First-principles data

Pb₇Bi₄Se₁₃ (C2/m, No. 12), on the r2SCAN+rVV10 structure
functional: DD-r²SCANH
remark: without spin–orbit coupling, which may invert its bands
calculated band gap: 1.0 eV
lab value: optical gap 0.23 eV (at an unstated temperature, by diffuse reflectance)

chalcopyrite CdSiP₂, on the r2SCAN structure
functional: HSE06 with spin-orbit coupling
calculated band gap: 2.0 eV
lab value: band gap 2.15 eV (chalcopyrite)